At the r²SCAN level, triclinic La₇Pt₂₈Al₁₉Sn₂ (space group P1, #1) (far configuration) shows a density of states within about 0.4 eV of the Fermi level of 0.276 states/eV per atom and an interaction energy of the pair (negative for attraction) of -1.219 eV. At the r²SCAN level, rhombohedral TiV₇ (space group R3̄m, #166) shows a density of states within about 0.4 eV of the Fermi level of 1.597 states/eV per atom. According to MS0, Zn incorporated on the Fe sublattice in tetragonal KLaFe₂O₆ (space group P4/mmm, #123) (1/8 substitution) has a density of states within about 0.4 eV of the Fermi level of 0.178 states/eV per atom, a spin polarisation near the Fermi level of 1.94 %, a net spin moment of the cell of 22.06 μB and a largest spin moment on one atom of 3.065 μB. According to optB88-vdW, Zr6ZnBiSb (space group P-6) has a density of states within about 0.4 eV of the Fermi level of 0.791 states/eV per atom. At the PBEsol level, a neutral Ga-on-Pt antisite in orthorhombic Hf₄PtGa₃ (space group Pmm2, #25) (simulation box of 32 atoms) shows a density of states within about 0.4 eV of the Fermi level of 0.620 states/eV per atom. According to r²SCAN, In incorporated on the Si sublattice (site 2 of 2) in rhombohedral W₂TiSi₂C₅ (space group R3m, #160) (1/8 substitution) has a density of states within about 0.4 eV of the Fermi level of 0.342 states/eV per atom. At the PBEsol level, In incorporated on the Zn sublattice in tetragonal Nb₃Ir₄Zn (space group P4/mmm, #123) (1/4 substitution) shows a density of states within about 0.4 eV of the Fermi level of 0.762 states/eV per atom. According to LDA, Nb substituting for U in USiS (space group P4/nmm) (1 in 8) has a density of states within about 0.4 eV of the Fermi level of 1.562 states/eV per atom, a spin polarisation near the Fermi level of 42.84 %, a net spin moment of the cell of 11.14 μB and a largest spin moment on one atom of 1.571 μB. According to r²SCAN, Zn incorporated on the Pd sublattice (4-fold site) in orthorhombic La₂Pd₃IrSn₄ (space group C222, #21) (1/9 substitution) has a density of states within about 0.4 eV of the Fermi level of 0.525 states/eV per atom. At the PBEsol level, C incorporated on the Sn sublattice in cubic Sn₃Ge₅ (space group P4̄3m, #215) (doped with 16.7% carbon) shows a density of states within about 0.4 eV of the Fermi level of 0.236 states/eV per atom. At the r2SCAN-L level, tetragonal ZrTiPd₁₄ (space group P4/mmm, #123) shows a density of states within about 0.4 eV of the Fermi level of 0.948 states/eV per atom. According to r²SCAN, Sb substituting for Te (4-fold site) in Cr4VTe8 (space group P-3m1) (1 in 16) has a density of states within about 0.4 eV of the Fermi level of 0.425 states/eV per atom, a spin polarisation near the Fermi level of 50.82 %, a net spin moment of the cell of 26.13 μB and a largest spin moment on one atom of 3.208 μB. At the PBEsol level, tetragonal Hf₃S (space group I4̄, #82) shows a density of states within about 0.4 eV of the Fermi level of 0.685 states/eV per atom. At the r²SCAN level, tetragonal Sc₅Ag₄Tl (space group P4/mmm, #123) shows a density of states within about 0.4 eV of the Fermi level of 0.849 states/eV per atom. According to HSE12, tetragonal La₄GeAs₂ (space group I4̄2d, #122) has a density of states within about 0.4 eV of the Fermi level of 0.683 states/eV per atom. At the r2SCAN-L level, hexagonal Ti₅Ru (space group P6₃/mmc, #194) shows a density of states within about 0.4 eV of the Fermi level of 1.408 states/eV per atom. At the HSE06 level, a neutral C interstitial in tetragonal ScTi₂InC (space group P4/mmm, #123) (simulation box of 30 atoms) shows a density of states within about 0.4 eV of the Fermi level of 0.421 states/eV per atom. According to PBEsol, Sr2ScRuO6 (space group C2/m) (remark: not the ground state; doubtful: the moment doesn't fit the electron count, so bands are partly filled on this k-mesh) has a density of states within about 0.4 eV of the Fermi level of 0.260 states/eV per atom, a spin polarisation near the Fermi level of 33.77 % and a largest spin moment on one atom of 1.531 μB. In the lab, Sr2ScRuO6 (P21/c) shows an ordered moment of 1.97 μB (for Ru, 3 K, neutron powder diffraction). According to BEEF-vdW, Zr3Pd4 (space group R-3) has a density of states within about 0.4 eV of the Fermi level of 0.893 states/eV per atom. At the PBEsol level, Fe incorporated on the Co sublattice in hexagonal HfCo₆Si₆ (space group P6/mmm, #191) (doped with 16.7% iron) shows a density of states within about 0.4 eV of the Fermi level of 0.711 states/eV per atom, a spin polarisation near the Fermi level of -3.01 %, a net spin moment of the cell of 0.166 μB and a largest spin moment on one atom of 0.124 μB. According to PBEsol, orthorhombic Fe₃Pt₂Ni₃ (space group Pmmm, #47) has a density of states within about 0.4 eV of the Fermi level of 0.862 states/eV per atom, a spin polarisation near the Fermi level of -37.27 % and a largest spin moment on one atom of 2.989 μB. At the r²SCAN level, tetragonal YPdAs (space group P4/nmm, #129) shows a density of states within about 0.4 eV of the Fermi level of 0.102 states/eV per atom. At the PBEsol level, Si incorporated on the Ge sublattice in tetragonal Mg₂AgGeTe₄ (space group I4̄2m, #121) (1/5 substitution) shows a density of states within about 0.4 eV of the Fermi level of 0.248 states/eV per atom. At the PBEsol level, a neutral Ca monovacancy in rhombohedral CaCrF₆ (space group R3̄, #148) (simulation box of 32 atoms) shows a density of states within about 0.4 eV of the Fermi level of 0.461 states/eV per atom, a spin polarisation near the Fermi level of 99.87 %, a net spin moment of the cell of 6 μB and a largest spin moment on one atom of 1.634 μB. At the PBEsol level, a neutral Cu monovacancy in tetragonal LaCuAuGe₂ (space group I4̄m2, #119) (simulation box of 25 atoms) shows a density of states within about 0.4 eV of the Fermi level of 0.322 states/eV per atom. According to HSE06, a neutral Pt monovacancy in orthorhombic YPtSi (space group Pnma, #62) (simulation box of 24 atoms) has a density of states within about 0.4 eV of the Fermi level of 0.325 states/eV per atom. According to r²SCAN, a neutral Zr monovacancy in hexagonal Zr₂PtPdAl₂ (space group P6̄m2, #187) (simulation box of 36 atoms) has a density of states within about 0.4 eV of the Fermi level of 0.594 states/eV per atom. At the PBEsol level, Na substituting for Ca (16-fold site) in Ca3PdZn8 (space group C2/m) (1 in 9) shows a density of states within about 0.4 eV of the Fermi level of 0.409 states/eV per atom. According to HSE06, a neutral Au-on-Mg antisite (site 2 of 5) in tetragonal Mg₁₂AuIn₃ (space group P4/mmm, #123) (simulation box of 32 atoms) (remark: doubtful) has a density of states within about 0.4 eV of the Fermi level of 0.375 states/eV per atom. At the r²SCAN level, Ga incorporated on the As sublattice in cubic Ni₂As (space group Fm3̄m, #225) (doped with 25% gallium) shows a density of states within about 0.4 eV of the Fermi level of 0.693 states/eV per atom. According to r²SCAN, a neutral Co-on-Nb antisite in cubic Nb₃Co (space group Pm3̄n, #223) (simulation box of 32 atoms) has a density of states within about 0.4 eV of the Fermi level of 0.988 states/eV per atom. According to LDA, monoclinic CaMg₅AlGa (space group C2/c, #15) has a density of states within about 0.4 eV of the Fermi level of 0.358 states/eV per atom.